Calculations on Cu on Hg's site in Cu6Hg3As4S12 in R3 with r2SCAN with HSE06 band edges yield an acceptor level (0/-1) above E_v of 0.04 eV and an acceptor level (0/-1) below E_c of 1.21 eV.
With HSE06, we obtain for Mg on Al's site next to Zr on Al's site in wurtzite AlN in P63mc an E_bind for (Mg_Al-Zr_Al)^+1 from Mg_Al^0 + Zr_Al^+1 (energy released on pairing) of 0.18 eV, an E_bind for (Mg_Al-Zr_Al)^0 from Mg_Al^-1 + Zr_Al^+1 (energy released on pairing) of 0.62 eV and an E_bind for (Mg_Al-Zr_Al)^-1 from Mg_Al^-1 + Zr_Al^0 (energy released on pairing) of 0.16 eV.
With HSE06, we obtain for the FeAlF5(010) surface in Immm, No. 71 (F termination above FeAlF3, from the bulk band edges) a VBM depth below vacuum of 6.99 eV.
Calculations on 4H-BaRuO3 in P63/mmc with r2SCAN yield a total magnetic moment per atom of 0.00 μ_B/atom. When BaRuO3 (3C cubic perovskite, Pm-3m) is measured, the saturation moment per atom is 0.16 μB.
Calculations on a Si_Ga center in AgZn3GaS5 in P1, No. 1 (1a site (0.51, 0.73, 0.2), most favorable growth conditions for the defect) with r2SCAN with HSE06 band edges yield a defect formation energy ΔH_D,q (q = +1, E_F = E_V) of -0.96 eV and a defect formation energy ΔH_D,q (q = -1, E_F = E_V) of 4.58 eV.
Calculations on the (100) surface of Ba3AsN in C2/m (ending in BaAs over 2 Ba, from the bulk band edges) with r2SCAN+rVV10 yield an electron affinity of 1.75 eV.
Calculations on the (100) surface of C14H16Ag2F6N6O8S2 in C2/m (ending in 2 H over 2 C and ON2, from the bulk band edges) with HSE06 yield an electron affinity of 2.12 eV.
Calculations on a Br_S center in Nb2PS10 in P21212, No. 18 (4c position, (x, y, z) = (0.19, 0.72, 0.07)) with r2SCAN+rVV10 with HSE06 band edges yield a donor level (+1/0) above E_v of 0.64 eV, a donor level (+1/0) below E_c of 1.72 eV, an acceptor level (0/-1) above E_v of 0.74 eV and an acceptor level (0/-1) below E_c of 1.62 eV.
Calculations on a Mg_Zn center in MgZn2S3 in Imm2, No. 44 (in the growth environment that most promotes this defect) with r2SCAN with HSE06 band edges yield a defect formation energy ΔH_D,q (q = +2, E_F = E_V) of 0.95 eV, a defect formation energy ΔH_D,q (q = 0, E_F = E_V) of 0.08 eV and a defect formation energy ΔH_D,q (q = -2, E_F = E_V) of 8.39 eV.
With r2SCAN, we obtain for the (102) surface of Ba5Au2In in I4/mcm (ending in Au over Ba) an isotropic part of the surface stress tensor (positive for tension) of 0.3 N/m.
Calculations on the PtGeSeS2(001) surface in C2/m, No. 12 (S termination above Ge, from the bulk band edges) with r2SCAN+rVV10 yield a VBM depth below vacuum of 5.85 eV.
Calculations on the Sr4BiO6(11-20) surface in R-3c, No. 167 (half a layer of Sr2Bi2 termination above 2 O) with r2SCAN yield an isotropic part of the surface stress tensor (positive for tension) of 1.7 N/m.
Calculations on a Sb_Sn center in Zn2SnSe4 in I-4, No. 82 with HSE06 yield a donor level (+1/0) above E_v of 1.21 eV, a donor level (+1/0) below E_c of 0.56 eV, an acceptor level (0/-1) above E_v of 1.57 eV and an acceptor level (0/-1) below E_c of 0.20 eV.
Calculations on a Se_In center in In3AsSe6 in P-1, No. 2 (on the 2i (0.35, 0.64, 0.64) site) with r2SCAN+rVV10 with HSE06 band edges yield a transition level (+1/-1) above E_v of 0.67 eV and a transition level (+1/-1) below E_c of 0.74 eV.
Calculations on diffusion of O-site C via O vacancies in Al2O3 (aluminium oxide) (θ-phase, q=-2) with RPA+ on HSE06's orbitals (remark: At the highest saddle the closed shell isn't the lowest electronic state; The program warned of gap_may_close; this method missed its lab check) yield a migration energy E_m parallel to [0 1 0] of 4.05 eV.
With r2SCAN+U, we obtain for a neutral Mo vacancy in YMoO3 in Pnma (Mo-rich) a formation energy E_f of 2.72 eV.